Simulation summary

DFT (PBEsol) run on Y2CoRu3P4 (space group C222) finished: lowest optical phonon at the zone centre (negative if imaginary) = 108.4 cm⁻¹
rVV10 run on Bi3AlS6 (space group R3m, rhombohedral) finished: hole mass (harmonic mean over directions) = 0.550 m_e
r2SCAN meta-GGA run on Sc2Tl2SSe3 (space group P3m1, trigonal) finished: static permittivity = 27.1
r²SCAN+D4 run on In3AsS3 (space group Cm) finished: mean electron mass = 0.14 electron masses
MACE-MPA-0 (machine-learned potential) run on Cd3In2GaAs3S3 (space group Cm) finished: shear modulus (Hill average) = 20.40 GPa, Young's modulus (Hill average) = 54.30 GPa, Poisson's ratio (Hill average) = 0.331, longitudinal speed of sound in a polycrystal = 4.064 km/s, transverse speed of sound in a polycrystal = 2.042 km/s, elastic Debye temperature = 227.0 K
rVV10 run on ScClI2 (space group Cm, monoclinic) finished: highest zone-centre vibration of the computed cell = 411.2 cm⁻¹
r2SCAN meta-GGA run on LuZnPO (space group R-3m, rhombohedral), -1.6% uniaxial strain parallel to [1-100] (remark: doubtful) finished: static permittivity = 17.8
DFT (PBEsol) run on BaMoO4 (space group I41/amd, tetragonal) (remark: without LO-TO splitting) finished: top optical phonon = 911 cm⁻¹ [lab value: BaMoO4 (I41/a): highest zone-centre phonon 892 cm⁻¹ (spontaneous Raman)]